At the DFT-r2SCAN level, TaNi3 (space group Pmmn) (axes a < c < b) shows a cell parameter a of 4.207 angstrom, a b-axis length of 5.060 angstrom and a c of 4.506 angstrom. Experimentally, it has a = 4.25, b = 5.114, c = 4.542 Å (diffraction, on the paper's own axes).
According to DFT (LDA), layered hexagonal (held flat) AlN with Lu on 33.3% of the cation sites (clamped to the wurtzite phase's (0001) plane at -3% biaxial strain, one quasi-random Al32Lu16N48 cell) (remark: not checked against measurements) has an a-axis lattice constant of 3.192 angstrom and a lattice parameter c of 4.805 angstrom.
At the r2SCAN+rVV10 level, (Mg, O)-codoped rock-salt AlN with 8.33% of the cations replaced by Mg and 8.33% of the anions by O (stress-free, one quasi-random Al44Mg4N44O4 cell) (remark: not checked against measurements) shows an a-axis lattice constant of 4.052 angstrom.
According to r2SCAN+rVV10, Zn+Mo co-substituted rocksalt AlN (cation-site fractions: 12.5% Zn, 4.17% Mo) (stress-free, one quasi-random Al40Zn6Mo2N48 cell) (remark: not checked against measurements) has an a-axis lattice constant of 4.092 angstrom.
At the DFT-r2SCAN level, ScCu2Si2 (space group I4/mmm) shows a cell parameter a of 3.8024 angstrom and a c of 10.0161 angstrom.
According to DFT-PBEsol, charge-compensated Y/Gd co-doped polar orthorhombic Hf0.5Zr0.5O2 (Pca2_1) with Y on 6.25% and Gd on 6.25% of cation sites and vacancies on 3.12% of O sites (stress-free, one quasi-random Hf14Zr14Y2Gd2O62 cell) (remark: not checked against measurements) has an a-axis lattice constant of 5.254 angstrom, a b-axis length of 5.076 angstrom and a lattice parameter c of 5.123 angstrom.
At the DFT-PBEsol level, the 8-formula-unit anatase TiO2 cell containing 1 Dy_Ti and 1 F_O (lowest arrangement found, stress-free, space group Cm, the ideal anatase cell's axes a ≤ b) (remark: not checked against measurements; the anatase cell is probably only metastable) shows an a-axis lattice constant of 3.775 angstrom, a cell length b of 3.814 angstrom, a c of 10.031 angstrom, a volume per f.u. of 36.10 Å^3 and a largest cell-angle deviation Δθ_max from 90° of 0.6 °.
According to DFT-r2SCAN, NiAs-type ScTe (remark: without dispersion, so weakly bound layers or chains may lie too far apart) has a cell parameter a of 4.155 angstrom and a c of 6.878 angstrom. In the lab, it shows a = 4.12, c = 6.748 Å (NiAs type).
According to DFT-r2SCAN, RuAl (space group No. 221) (under a constant hydrostatic pressure of 4 GPa) has a cell parameter a of 2.964 angstrom. When RuAl (Pm-3m) at ambient pressure is measured, a = 2.992 Å (quoted from Fleischer et al.).
At the r2SCAN+rVV10 level, Zn+Mo co-substituted rocksalt GaN (cation-site fractions: 12.5% Zn, 4.17% Mo) (stress-free, one quasi-random Ga40Zn6Mo2N48 cell) (remark: not checked against measurements) shows an a-axis lattice constant of 4.240 angstrom.
At the DFT (LDA) level, polar orthorhombic (Pca21) HfO2 with Si on 3.12% of the cation sites and Sn on 3.12% of the cation sites (stress-free, one quasi-random Hf30SiSnO64 cell) (remark: not checked against measurements) shows an a-axis lattice constant of 5.194 angstrom, a b-axis length of 4.962 angstrom and a lattice parameter c of 4.988 angstrom.
At the r2SCAN+rVV10 level, polar orthorhombic (Pca21) Hf0.5Zr0.5O2 with In on 6.25% of the cation sites and Ta on 6.25% of the cation sites (stress-free, one quasi-random Hf14Zr14In2Ta2O64 cell) (remark: not checked against measurements) shows an a-axis lattice constant of 5.250 angstrom, a b-axis length of 5.033 angstrom and a lattice parameter c of 5.062 angstrom.